Calculated properties

Sn2SO, sheet, -2% biaxial strain in its plane by PBEsol → calculated minimum direct band gap 1.432 eV
ordered InGa₀.₅Al₀.₅S₃ (R3) by LDA → calculated VBM–CBM gap 0.5 eV
ordered Al₀.₅In₀.₅GaO₃ (P3̄m1) by vdW-DF → formation enthalpy -2.0 eV per atom
Zn₂HgSeTe₂ (P3m1) by Stillinger-Weber (force field) → elastic modulus C44 19.32 GPa, νH 0.340, longitudinal sound speed in the polycrystalline material 3.485 km/s, polycrystalline shear wave velocity 1.715 km/s, elastic Debye temperature θD 188.9 K
Cd₂ZnS₃ (cadmium zinc sulfide) (Imm2), under an applied pressure of 1.5 GPa by LDA → calculated VBM–CBM gap 1.0 eV
Ga5AsSb4 (R3m) by r2SCAN (remark: doubtful) → density of electronic states g(E) within roughly 0.2 eV on either side of the Fermi level 0.020 states/eV per atom
Fe₃Co₅B₄ (iron cobalt boride) (Amm2), under uniaxial strain of +3% in the [010] direction, other dimensions fixed by PBE → magnetic moment per atom 0.9 μ_B/atom
TaNbO5 (P2/m), -1.2% biaxial strain in the (001) plane by PBEsol → atomic volume 17 Å^3/atom
IrPtNi₂Si₄ (iridium platinum nickel silicide) (Pm), +1% [001] uniaxial strain by PBEsol → density of electronic states g(E) within roughly 0.2 eV on either side of the Fermi level 0.273 states/eV per atom, total energy per atom referenced to zero strain 0.801 meV atom⁻¹, uniaxial stress (tension positive) 1.878 GPa
Co₂PCl (R3m), under an applied pressure of 1 GPa by rev-vdW-DF2 → density of electronic states g(E) within roughly 0.2 eV on either side of the Fermi level 0.482 states/eV per atom, mean Fermi speed 2.474 10⁵ m/s, spin polarization near the Fermi level -13.89 %, largest atomic spin magnetic moment 1.541 μ_B
In₂Ge₂O₅ (P3̄m1) by rev-vdW-DF2 → calculated minimum direct band gap 0.391 eV
PtGe (platinum germanide) (P3̄m1) by r2SCAN → formation enthalpy -0.2 eV per atom [measured: PtGe (Pnma): formation enthalpy = -90.79 kJ/mol (direct synthesis calorimetry)]
LaNi₂Si₃ (lanthanum nickel silicide) (P6/mmm), biaxially strained by +0.8% in the (0001) plane by PBEsol → atomic volume 15 Å^3/atom
SnGe₅Te₃Se₃, 2D sheet by PBE → calculated minimum direct band gap 0.756 eV
ReSeTe, 2D sheet by PBE → work function 4.1 eV
NiFe (R-3m) by vdW-DF2 → density of electronic states g(E) within roughly 0.2 eV on either side of the Fermi level 1.045 states/eV per atom, mean Fermi speed 3.196 10⁵ m/s, spin polarization near the Fermi level -69.93 %, largest atomic spin magnetic moment 2.736 μ_B [measured: Fe0.5Ni0.5 (alloy, Fm-3m): ordered moment = 2.54 μB (single crystal, for Fe, 300 K, disordered, neutron scattering)]